In the lab, unstrained CdSe (P63mc) shows a volume of 28.05 Å³/atom (diffraction). When wurtzite CdSe (uniaxial strain ε = -3% along [0001]) is calculated with LAK, the volume is 30.1 Å³/atom.
We ran PBE+U on Pt4VNb3O13 (R3m) and found that its lattice constant a is 7.694 Å and its lattice constant c is 16.74 Å.
In experiments on GeS (Pnma), the hole mass is 2.44 m_e (orthorhombic layered, along c, 77 K, ARPES). We ran rev-vdW-DF2 on orthorhombic GeS and found that its hole mass (harmonic mean over directions) is 0.526 m_e.
When a two-dimensional crystal of ZrNBr is calculated with MS2, the computed band gap is 2.13 eV.
When InGaS2 (R3m) is calculated with PBE+D3, the shear modulus (Hill average) is 20.44 GPa, the Young's modulus (Hill average) is 50.52 GPa, the elastic constant C11 is 89.33 GPa, the elastic constant C12 is 25.89 GPa and the elastic constant C13 is 12.32 GPa.
We ran PET-OMat-S (machine-learned potential) on Cs3Cu8Se6 (C2/m) ((001) biaxial strain, ε_∥ = +1%, ε_⊥ = 0) and found that its energy relative to the unstrained cell is 1.223 meV/atom and its mean in-plane stress, positive in tension is 0.844 GPa.
We ran hybrid DFT (HSE06) on Sn3Ge4SeTe6 (Cm) ((001)-plane biaxial strain: -2%) and found that its computed band gap is 0.31 eV.
When SrCa3Cr4O12 (Pm) is calculated with PBE+U, the lattice constant a is 5.419 Å, the lattice constant b is 7.573 Å, the lattice constant c is 5.420 Å and the β of the conventional cell is 90.10 °.
We ran DFT (PBEsol) on Sr4RuIrO8 (C2/m) ((010)-plane biaxial strain: -2%) and found that its volume is 13.2 Å³/atom.
Experiment gives Sb2O4 (orthorhombic, Pna21) a formation enthalpy of -214 kcal/mol (298 K). We ran DFT (PBEsol) on SbO2 (P42/mnm) and found that its energy of formation is -1.24 eV/atom.
When Pb2SSe (R-3m) (-1.5% uniaxial strain along [1-100], other dimensions held) is calculated with DFT (PBE), the mean distance to the nearest neighbour is 3.005 Å, the shortest distance from Pb to its first shell of neighbours is 2.984 Å and the longest distance from Pb to its first shell of neighbours is 3.087 Å.
When SnTiSe4 (P-3m1) (keeping the SnGeSe4 lattice) is calculated with PBE+D3(BJ), the computed band gap is 0.00 eV.
We ran PET-OMat-S (machine-learned potential) on V2WTa (Fm-3m) and found that its volume is 15.2 Å³/atom.
We ran Stillinger-Weber (force field) on Zn5S2SeTe2 (I-4m2) and found that its shear modulus (Hill average) is 33.15 GPa, its Young's modulus (Hill average) is 88.13 GPa, its elastic constant C11 is 153.9 GPa, its elastic constant C12 is 56.81 GPa, its elastic constant C13 is 65.51 GPa and its elastic constant C33 is 102.5 GPa.
When NaBiO2 (C2/c) is measured, the volume is 15.60 Å³/atom (diffraction). When NaBiO2 (R-3m) is calculated with DFT (r2SCAN), the volume is 15.0 Å³/atom.
We ran DFT (PBEsol) on Al2PSb (P3m1) and found that its computed band gap is 0.23 eV.
We ran r2SCAN+rVV10 on WVSi2 (Pmm2) ((010)-plane biaxial strain: +3.6%) and found that its density of states within about 0.2 eV of the Fermi level is 0.513 states/eV per atom, its mean Fermi velocity is 3.990 10⁵ m/s, its energy relative to the unstrained cell is 15.63 meV/atom and its mean in-plane stress, positive in tension is 5.851 GPa.
When GeSi5 (Imm2) (uniaxial strain ε = +2% along [001]) is calculated with DFT (PBEsol) (remark: without LO-TO splitting), the top optical phonon is 494 cm-1.
In experiments on unstrained LuVO4 (I41/amd), the volume is 12.80 Å³/atom (298 K, diffraction). We ran DFT (r2SCAN) on zircon-type LuVO4 (I41/amd) (uniaxial strain ε = +4.5% along [001]) and found that its volume is 13.0 Å³/atom.
When B2NP (R-3m) is calculated with DFT (PBEsol), the lowest optical phonon at the zone centre (negative if imaginary) is -659.5 cm⁻¹.
When Pb2HfSnO6 (I4mm) is calculated with DFT (PBEsol) (remark: without LO-TO splitting), the top optical phonon is 801 cm-1.
When wurtzite AlSb (P63mc) (+1% biaxial strain in the (11-20) plane) is calculated with SevenNet-l3i5 (machine-learned potential), the energy relative to the unstrained cell is 1.413 meV/atom and the mean in-plane stress, positive in tension is 0.739 GPa.
In experiments on unstrained NaO4I (I41/a), the highest zone-centre phonon is 847.3 cm⁻¹ (powder, 293 K, Raman). We ran DFT-LDA on NaO4I (I41/a) (uniaxial strain ε = -1.2% along [110]) (remark: without LO-TO splitting) and found that its top optical phonon is 826 cm-1.
Experimentally, unstrained PbS (Fm-3m) has a volume of 26.15 Å³/atom (diffraction). When galena (PbS) (Fm-3m) (+1.2% uniaxial strain along [111]) is calculated with DFT (PBEsol), the volume is 25.7 Å³/atom.
When In4Al3P3As4 (R3m) (+0.5% biaxial strain in the (0001) plane) is calculated with DFT (PBEsol), the lattice constant a is 4.138 Å, the lattice constant c is 70.42 Å, the density is 4.451 g/cm³, the mean distance to the nearest neighbour is 2.472 Å, the shortest distance from As to its first shell of neighbours is 2.504 Å and the longest distance from As to its first shell of neighbours is 2.636 Å.
We ran HSE06@PBE on Na3Li3Bi2 (P3m1) and found that its computed smallest direct gap is 0.632 eV.
When PtPdSTe (R3m) is calculated with vdW-DF-cx (remark: doubtful: it includes the strain energy of another functional's geometry), the energy of formation is -0.11 eV/atom.
When Ba3ZrTi2O9 (Amm2) is calculated with PET-MAD-S 1.6 (machine-learned potential), the volume is 13.5 Å³/atom.
When Al4Zr2C5 (R-3m) ((0001)-plane biaxial strain: -0.75%) is calculated with DFT (r2SCAN), the lattice constant a is 3.316 Å, the lattice constant c is 41.13 Å, the density is 4.458 g/cm³, the mean distance to the nearest neighbour is 2.083 Å, the shortest distance from Al to its first shell of neighbours is 1.937 Å and the longest distance from Al to its first shell of neighbours is 2.167 Å.
When SrTiO3 (R3m) is calculated with DFT (PBEsol), the energy relative to the P4mm structure is 0.06 meV/atom.
Experiment gives unstrained LaAlO3 (R-3c) a volume of 10.85 Å³/atom (diffraction). We ran DFT (PBE) on rhombohedral LaAlO3 (R-3c) (uniaxial strain ε = +2.4% along [1-100]) and found that its volume is 11.4 Å³/atom.
We ran GFN1-xTB (tight binding) on SiC (P63/mmc) (at a pressure of 8 GPa) (remark: doubtful: it relaxed to a cell whose proportions differ from the given one's by over 8%) and found that its lowest optical phonon at the zone centre (negative if imaginary) is 28.06 cm⁻¹.